Compound	Symmetry	System	measured	Theory	Remark	Calculated energy band gap [eV]
orthorhombic MgGeN2	Pna21	-	MgGeN2 (Pna21): band gap 4.28 eV (film, optical transmittance)	vdW-DF-cx	-	2.5
ordered Zn0.5Hg0.5Te	P3m1	(11-20) biaxial strain, ε = -1.5%	-	r²SCAN	-	0.3
PdNi2Zn3	P4/mmm	-	-	r2SCAN+rVV10	-	0.0
rhombohedral FeLaO3	R-3c	uniaxially strained by -3% along [0001]	-	HSE	doubtful	1.7
AlGaAu3Sb5	R3m	in the In3GaAlSb5 lattice	-	HSEsol+SOC	-	0.0
Mg2NiO3	Immm	-1.5% uniaxial strain along [100], other dimensions held	-	PBE0-1/3	-	7.3
RuSrTeO6	P312	-	-	TPSSh	-	1.2
IrNaF6	R-3	uniaxially strained by +1.5% along [1-100]	-	GGA-PBEsol	-	0.0
ordered InP0.5Sb0.5	Cm	-	-	HISS	-	0.8
Cu2AlInSe4	I-4	-	-	HSE12s	-	1.7
CdCaAsH	P63mc	uniaxially strained by +0.5% along [11-20]	-	optB88-vdW	-	1.2
Hf3RuCN3	Pm-3m	on the lattice of Hf3ZrCN3	-	WC	-	0.0
CaF2	Fm-3m	+3% biaxial strain in the (110) plane, other dimensions held	unstrained CaF2 (Fm-3m): band gap 11.6 eV	revPBE0	-	10.1
RbCs2AsF6	Fm-3m	-	-	WC	-	4.5
ScSnO2	C2/m	-	-	HSE	-	0.0
LiSbAs2	I-42d	-	-	HSE	-	1.3
AlGa2BAs4	R3m	-	-	GGA-PBEsol	doubtful: the gap is so narrow that the bands may be crossed or inverted	0.1
wurtzite GaN	-	-	band gap 3.5 eV (hexagonal, 0 K)	HSE	-	3.2
InAgS2	Pmn21	-	InAgS2 (tetragonal chalcopyrite, I-42d): band gap 1.87 eV	GGA-PBEsol	-	0.0
CdAu2SiTe4	I-42m	in the Au2ZnSiTe4 lattice	-	PBE0	-	1.1
AlOsMoLi	F-43m	(001) biaxial strain, ε = -1.2%	-	HSE	-	0.0
InCdBiCl6	P312	-	-	r2SCAN+SOC	-	2.1
PtWS2Se2	C2/m	-	-	GAM	-	0.0
Mn4HgS2Te3	R3m	-	-	HISS	not the ground state	1.1